DFT results

Task: estimate the r²SCAN result for a two-dimensional (2D) nanosheet of AlN.
Answer: theoretical band gap 3.47 eV

Q: What does MACE-MPA-0 (machine-learned potential) give for rhombohedral ordered Ga0.75Al0.25N (space group R-3m) (remark: without LO-TO splitting)?
A: The highest zone-center phonon is 675 cm-1.

Measurements on CuInSe2 (I-42d) find a volume of 24.29 Å³/atom (diffraction).
Q: What does PBEsol give for chalcopyrite CuInSe2 (space group I-42d)?
A: The volume is 24.1 Å³/atom.

Task: estimate the r²SCAN result for rhombohedral KS2V (space group R3m) (on the lattice of KVSe2).
Answer: magnetic moment 0.50 μB/atom

Q: What does r²SCAN give for trigonal BaO3Sr2 (space group P-3m1) (remark: doubtful)?
A: The hole mass (harmonic mean over directions) is 1.159 m_e.

Q: What does r²SCAN give for tetragonal Lu2CH2 (space group I-4m2)?
A: The formation energy is -0.31 eV/atom.

Q: What does PBEsol give for tetragonal Sn (space group P4/nmm) (+2% uniaxial strain along [001])?
A: The density of states within about 0.4 eV of the Fermi level is 0.515 states/eV per atom, the highest zone-centre vibration of the computed cell is 106.5 cm⁻¹, the energy relative to the unstrained cell is 12.00 meV/atom and the uniaxial stress, positive in tension is -2.460 GPa.

Task: estimate the MACE-MPA-0 (machine-learned potential) result for cubic CaGa5 (space group F-43m) (remark: without LO-TO splitting).
Answer: highest zone-center phonon 208 cm-1

Q: What does PBEsol give for rhombohedral Al2Ga3InN6 (space group R3) (+3% biaxial strain in the (0001) plane)?
A: The strain normal to the (0001) plane is -1.731 %.

Task: estimate the AM05 result for vacancy-ordered double perovskite Cl6Rb2Sn (space group Fm-3m) (remark: doubtful).
Answer: hole mass (harmonic mean over directions) 1.645 m_e

Task: estimate the PBE result for ScNbO4 (space group Cmmm) (+2.25% shear strain between [001] and [100]).
Answer: electron effective mass 0.88 m_e

In the lab, O4SiZr (I41/amd) shows a volume of 10.86 Å³/atom (diffraction).
Task: estimate the PBE result for monoclinic O4SiZr (space group P2).
Answer: volume 18.8 Å³/atom

Task: estimate the HSE06@PBE result for orthorhombic ordered ZnSe0.25Te0.75 (space group Pmm2).
Answer: theoretical band gap 1.97 eV

Q: What does RPBE give for tetragonal Ba2O6PbW (space group I4/m) (on the lattice of Ba2CaWO6)?
A: The hole mass (harmonic mean over directions) is 0.364 m_e.

Q: What does PBE give for FeCo6Pt (space group P4/mmm) (remark: doubtful: it includes the strain energy of another functional's geometry)?
A: The formation energy is 0.00 eV/atom.

Q: What does MACE-MPA-0 (machine-learned potential) give for tetragonal ordered Mg0.2Hg0.8S (space group I-4m2)?
A: The bulk modulus is 49 GPa.

Task: estimate the WC result for L12 FeNi3 (space group Pm-3m) (+1% uniaxial strain along [001]) (remark: doubtful: it includes the strain energy of another functional's geometry).
Answer: energy relative to the unstrained cell 0.467 meV/atom

Q: What does PBE give for cubic Co3Ir (space group Pm-3m) (remark: without LO-TO splitting)?
A: The highest zone-center phonon is 201 cm-1.

Q: What does PBE give for TiPtSi (space group F-43m) (-1% uniaxial strain along [001]) (remark: without LO-TO splitting)?
A: The highest zone-center phonon is 290 cm-1.

Task: estimate the HSE06@PBE result for orthorhombic GeHfO4 (space group Cmmm) (-2.4% biaxial strain in the (010) plane, other dimensions held).
Answer: theoretical smallest direct gap 3.809 eV

As measured, unstrained B6Ce (Pm-3m) has a highest zone-centre phonon of 1271 cm⁻¹ (single crystal, 300 K, Raman scattering).
Q: What does SevenNet-l3i5 (machine-learned potential) give for cubic B6Ce (space group Pm-3m) (+0.5% uniaxial strain along [111]) (remark: without LO-TO splitting)?
A: The highest zone-center phonon is 1362 cm-1.

Task: estimate the LDA result for tetragonal Bi2CdSi (space group P-4m2).
Answer: volume 26.3 Å³/atom

Task: estimate the PBE result for tetragonal F5W2 (space group P4/mmm).
Answer: density of states within about 0.4 eV of the Fermi level 0.796 states/eV per atom

Experimentally, GaSb (F-43m) has a formation enthalpy of -41.8 kJ/mol (298 K).
Q: What does r²SCAN give for zincblende GaSb (remark: doubtful: it includes the strain energy of another functional's geometry)?
A: The formation energy is -0.23 eV/atom.

Task: estimate the PBE+D3(BJ) result for TaMoS4 (space group P-6m2) (+2% biaxial strain in the (0001) plane).
Answer: density of states within about 0.2 eV of the Fermi level 0.401 states/eV per atom, energy relative to the unstrained cell 11.44 meV/atom and mean in-plane stress, positive in tension 5.084 GPa

Q: What does r²SCAN give for cubic O2Zr (space group Fm-3m)?
A: The electron effective mass is 0.83 m_e.

Task: estimate the PBEsol result for tetragonal CdMnTe2 (space group P4/mmm) (remark: not the ground state).
Answer: magnetic moment 1.17 μB/atom

Q: What does LDA give for hexagonal MoN2Ti (space group P-6) (-1% uniaxial strain along [11-20])?
A: The theoretical band gap is 0.00 eV.

Experimentally, unstrained AgCd (Pm-3m) has a band gap of 0 eV (metallic, no gap).
Task: estimate the LDA result for hexagonal AgCd (space group P-6m2) (on the lattice of CdZn).
Answer: theoretical band gap 0.00 eV

Task: estimate the PBEsol result for tetragonal Ag2GeMgTe4 (space group I-4) (-0.8% biaxial strain in the (001) plane).
Answer: strain normal to the (001) plane 1.111 %

Task: estimate the HSE06@PBE result for CdZnS2 (space group P3m1) (+1.5% biaxial strain in the (0001) plane).
Answer: theoretical band gap 2.22 eV

Task: estimate the r²SCAN result for W2GeSi3 (space group Pm) (-3% uniaxial strain along [001]).
Answer: density of states within about 0.4 eV of the Fermi level 0.121 states/eV per atom, energy relative to the unstrained cell 19.76 meV/atom and uniaxial stress, positive in tension -15.73 GPa